Calculated properties

When GaBNP (P3m1, No. 156) (-3% biaxial strain in the (0001) plane) is calculated with revPBE, the hole effective mass (harmonic mean over directions) is 0.398 m₀.
We ran GGA-PBEsol on löllingite (iron diarsenide) (-1.5% uniaxial strain along [100]) (remark: doubtful: the gap is so narrow that the bands may be inverted) and found that its hole effective mass (harmonic mean over directions) is 0.618 m₀.
Experiment gives unstrained TiRu (Pm-3m) a volume of 14.42 Å³/atom (diffraction). We ran GGA-PBE on B2 TiRu (Pm-3m, No. 221) (+1% biaxial strain in the (001) plane) and found that its mean atomic volume is 14.8 Å3/atom.
We ran r²SCAN on AlB2-type HfB2 (P6/mmm) (-2.4% uniaxial strain along [0001]) and found that its electronic density of states near the Fermi level (within about 0.2 eV) is 0.102 states/eV per atom, its Drude plasma energy ħω_p averaged over directions is 4.780 eV, its Drude plasma frequency for light polarized in the basal plane is 4.897 eV, its Drude ħω_p (c-axis component) is 4.535 eV, its ⟨ρλ⟩ (orientational average) is 22.11 10⁻¹⁶ Ω m² and its product of resistivity and electron mean free path in the ab plane is 20.85 10⁻¹⁶ Ω m².
When AuCu3-type LaPd3 is calculated with PET-OMAD-S (machine-learned potential), the E_form is -0.68 eV atom⁻¹.
Experimentally, TlBiS2 (R-3m) has a band gap of 0.4 eV. When thallium bismuth sulfide (R-3m, No. 166) is calculated with PBE0@PBE, the computed band-gap energy is 1.09 eV.
When SrF2 (Fm-3m) is measured, the density is 4.24 g/cm³ (fluorite) and a = 5.79 Å (CaF2 type). We ran GGA-PBEsol on cubic strontium fluoride (Fm-3m, No. 225) and found that its ρ is 4.348 g/cc, its mean nearest-neighbour (NN) spacing is 2.498 angstrom, its cell length a is 5.768 angstrom and its average of the 8 shortest interatomic distances from the Sr site is 2.498 angstrom.
When unstrained AlN (wurtzite, P63mc) is measured, the band gap is 6.2 eV (298 K). We ran r²SCAN on aluminum nitride (-2.25% biaxial strain in the (0001) plane) and found that its computed minimum direct energy gap is 5.045 eV.
We ran PET-OMAD-S (machine-learned potential) on CdZn2Se3 (I-4m2) and found that its bulk modulus B0 is 58 GPa.
When CoAgAl2 (Fm-3m, No. 225) is calculated with PET-OMat-S (machine-learned potential) (remark: without LO-TO splitting), the ω_max(Γ) is 272 cm-1.
In experiments on SrCd (Pm-3m), the volume is 32.07 Å³/atom (diffraction). We ran PBEsol+D3(BJ) on SrCd (Pm-3m, No. 221) and found that its mean atomic volume is 29.6 Å3/atom.
Experiment gives unstrained ScSe (Fm-3m) a volume of 20.09 Å³/atom (diffraction). When rock-salt ScSe (Fm-3m) (-0.75% uniaxial strain along [110]) is calculated with GGA-PBEsol, the mean atomic volume is 19.6 Å3/atom.
When Zr2HfN3 (P-3m1) (on the lattice of Zr2TiN3) is calculated with GGA-PBEsol, the ρ0λ along c is 7.433 10⁻¹⁶ Ω m².
When Nb2FeRuSb2 (P-4m2) is calculated with DFT-LDA, the mean atomic volume is 17.8 Å3/atom.
Experimentally, ZnSe (F-43m) has a band gap of 2.6 eV (0 K). We ran HSE06@PBE on zinc-blende ZnSe (F-43m) and found that its computed band-gap energy is 2.37 eV.
As measured, PdCu (Pm-3m) has a resistivity of 5.48 μΩ cm (polycrystal, 295 K, resistometry). When B2 PdCu (Pm-3m) is calculated with r²SCAN, the ρ(300 K) is 3.8 μΩ cm.
We ran GGA-PBEsol on TiWRhCu (P4mm, No. 99) (remark: without LO-TO splitting) and found that its ω_max(Γ) is 273 cm-1.
In the lab, PbSe (Fm-3m) shows a = 6.124 Å (halite, 298 K) and a density of 8.1 g/cm³ (clausthalite, 288 K). When rocksalt lead selenide (Fm-3m, No. 225) is calculated with GGA-PBEsol, the cell length a is 6.104 angstrom, the ρ is 8.359 g/cc, the mean nearest-neighbour (NN) spacing is 3.052 angstrom, the minimum first-shell distance around Pb is 3.052 angstrom and the longest Pb bond length in the first coordination shell is 3.052 angstrom.
We ran PET-OMat-S (machine-learned potential) on BeSnS2 (P-4m2, No. 115) (on the lattice of BeZnS2) and found that its c11 is 80.79 GPa, its c12 is 112.0 GPa, its c13 is 134.3 GPa, its c33 is 110.1 GPa and its c44 is -526.6 GPa.
We ran GGA-PBEsol on Nb2Si (P-3m1) and found that its elastic Debye temperature θD is 326.4 K.
Experiment gives Na (Im-3m) at ambient pressure an electron–phonon coupling constant of 0.16 (recommended thermodynamic lambda). When body-centered cubic sodium (at 4 GPa) is calculated with GGA-PBEsol, the λe-ph is 0.090 and the electronic mean free path ℓ at room temperature is 83.31 nm.
Experiment gives AuIn2 (Fm-3m) a volume of 22.91 Å³/atom (diffraction). We ran PET-OMat-S (machine-learned potential) on blue gold (AuIn2) and found that its mean atomic volume is 24.5 Å3/atom.
When Ba2SrHg3 (P-3m1, No. 164) is calculated with DFT-LDA, the E_form is -0.61 eV atom⁻¹.
When BaCdO2 (P4/mmm, No. 123) is calculated with GGA-PBEsol (remark: doubtful), the electronic density of states near the Fermi level (within about 0.4 eV) is 0.116 states/eV per atom.
We ran rigid-ion Morse (force field) on MgZnO2 (R3m, No. 160) (+0.75% biaxial strain in the (0001) plane) and found that its mean atomic volume is 12.0 Å3/atom.
We ran GGA-PBEsol on ε-titanium hydride (I4/mmm, No. 139) (at 7.5 GPa) and found that its product of resistivity and electron mean free path in the ab plane is 15.78 10⁻¹⁶ Ω m² and its ρ0λ along c is 13.61 10⁻¹⁶ Ω m².
When InAlP2 (P3m1, No. 156) (-1.5% biaxial strain in the (0001) plane) is calculated with GGA-PBEsol, the out-of-plane strain normal to (0001) is 0.821 %.
When lithium azide (R-3m, No. 166) is calculated with AM05 (remark: doubtful), the hole effective mass (harmonic mean over directions) is 2.113 m₀.
In experiments on LuS (Fm-3m), a = 5.356 Å (diffraction). We ran GGA-PBEsol on rock-salt LuS (Fm-3m) and found that its cell length a is 5.307 angstrom, its ρ is 9.199 g/cc, its mean nearest-neighbour (NN) spacing is 2.654 angstrom, its minimum first-shell distance around Lu is 2.654 angstrom and its longest Lu bond length in the first coordination shell is 2.654 angstrom.
When AlIn3Sb4 (P-43m, No. 215) is calculated with PET-OMAD-S (machine-learned potential), the polycrystalline P-wave velocity is 3.630 km s⁻¹, the transverse acoustic velocity vT in polycrystalline form is 2.011 km s⁻¹ and the elastic Debye temperature θD is 207.8 K.
We ran GGA-PBEsol on WMoC2 (P-6m2, No. 187) and found that its cell length a is 2.895 angstrom, its unit-cell edge length c is 5.633 angstrom, its ρ is 12.34 g/cc and its mean nearest-neighbour (NN) spacing is 2.185 angstrom.
When KLi2Sb (Fm-3m, No. 225) is calculated with DFT-LDA, the computed band-gap energy is 1.43 eV.